formula	symmetry	functional	result	lab value
C14H16N2O6Zn	P21/c, no. 14	DFT-HSE06	calculated smallest direct band-gap energy E_g,dir 4.85 eV; calculated electronic band gap E_g with SOC included 4.85 eV	-
RbH3Te	Pnnm, no. 58	DFT-HSE06	calculated smallest direct band-gap energy E_g,dir 1.57 eV; calculated electronic band gap E_g with SOC included 1.17 eV; calculated minimum direct band gap with spin-orbit coupling 1.49 eV	-
Na2GaCrO4	P2/m, no. 10	DFT-HSE06	calculated smallest direct band-gap energy E_g,dir 4.99 eV	-
keatite (silicon dioxide)	P43212, no. 96	DFT-HSE06	calculated smallest direct band-gap energy E_g,dir 7.61 eV; calculated electronic band gap E_g with SOC included 7.56 eV	SiO2 (P42/mnm): optical gap = 8.75 eV (single crystal, 290 K, optical absorption threshold); SiO2 (amorphous, fused silica): band gap = 8.9 eV
NaAg2AsCl6	R3, no. 146	DFT-HSE06	calculated smallest direct band-gap energy E_g,dir 4.18 eV; calculated electronic band gap E_g with SOC included 4.03 eV; calculated minimum direct band gap with spin-orbit coupling 4.10 eV	-
ZnNiFe4O8	R3m, no. 160	DFT-HSE06	calculated smallest direct band-gap energy E_g,dir 3.26 eV	Ni0.5Zn0.5Fe2O4 (alloy, Fd-3m): optical gap = 1.98 eV (ceramic, direct, sintered at 900 C)
C10H11NO2	P21, no. 4	DFT-HSE06	calculated smallest direct band-gap energy E_g,dir 4.56 eV; calculated electronic band gap E_g with SOC included 4.49 eV	-
C12H16Cl2N2Si	P-1, no. 2	DFT-HSE06	calculated smallest direct band-gap energy E_g,dir 4.55 eV; calculated electronic band gap E_g with SOC included 4.52 eV	-
Rb2NaTlCl4	P2/m, no. 10	DFT-HSE06	calculated smallest direct band-gap energy E_g,dir 4.83 eV; calculated electronic band gap E_g with SOC included 4.51 eV; calculated minimum direct band gap with spin-orbit coupling 4.65 eV	-
Cs2LaCeS4	P-3m1, no. 164	DFT-HSE06	calculated smallest direct band-gap energy E_g,dir 2.92 eV	-
BaCeAg2Cl8	P-1, no. 2	DFT-HSE06	calculated smallest direct band-gap energy E_g,dir 1.36 eV; calculated electronic band gap E_g with SOC included 1.19 eV; calculated minimum direct band gap with spin-orbit coupling 1.23 eV	-
C7H6Cl2O3S	P-1, no. 2	DFT-HSE06	calculated smallest direct band-gap energy E_g,dir 3.68 eV; calculated electronic band gap E_g with SOC included 3.60 eV	-
zinc blende cuprous bromide	-	DFT-HSE06	calculated smallest direct band-gap energy E_g,dir 2.20 eV; calculated electronic band gap E_g with SOC included 2.18 eV	band gap = 3.0 eV, band gap = 3.08 eV (γ, cubic, direct, at low temperature)
La3FeBr3	P21/m, no. 11	r2SCAN+rVV10	calculated smallest direct band-gap energy E_g,dir 0.26 eV	-
Cs2UNpS4	P2/m, no. 10	DFT-HSE06	calculated smallest direct band-gap energy E_g,dir 0.53 eV	-
potassium silicide	P-43n, no. 218	DFT-HSE06	calculated smallest direct band-gap energy E_g,dir 1.82 eV; calculated electronic band gap E_g with SOC included 1.82 eV	-
Ca2GeS3	Immm, no. 71	DFT-HSE06	calculated smallest direct band-gap energy E_g,dir 2.34 eV; calculated electronic band gap E_g with SOC included 2.17 eV	-
Co(C10H8N2)(C2O4)	C2	r2SCAN+rVV10	calculated smallest direct band-gap energy E_g,dir 1.45 eV	-
C8H2Ag5N5O9	P-1, no. 2	DFT-HSE06	calculated smallest direct band-gap energy E_g,dir 2.91 eV; calculated electronic band gap E_g with SOC included 2.76 eV	-
I-phase copper(I) tetrathiomolybdate	-	DFT-HSE06	calculated smallest direct band-gap energy E_g,dir 2.26 eV; calculated electronic band gap E_g with SOC included 1.88 eV	-
C8H12CuN6O4	P-1, no. 2	DFT-HSE06	calculated smallest direct band-gap energy E_g,dir 3.68 eV	-
C13H15O4P	P21, no. 4	DFT-HSE06	calculated smallest direct band-gap energy E_g,dir 3.87 eV; calculated electronic band gap E_g with SOC included 3.83 eV	-
Ba2La4Ti5O18	R3m, no. 160	DFT-HSE06	calculated smallest direct band-gap energy E_g,dir 3.92 eV; calculated electronic band gap E_g with SOC included 3.91 eV	-
MnHf(SO4)3	R3c	DFT-HSE06	calculated smallest direct band-gap energy E_g,dir 5.53 eV; calculated electronic band gap E_g with SOC included 5.47 eV	-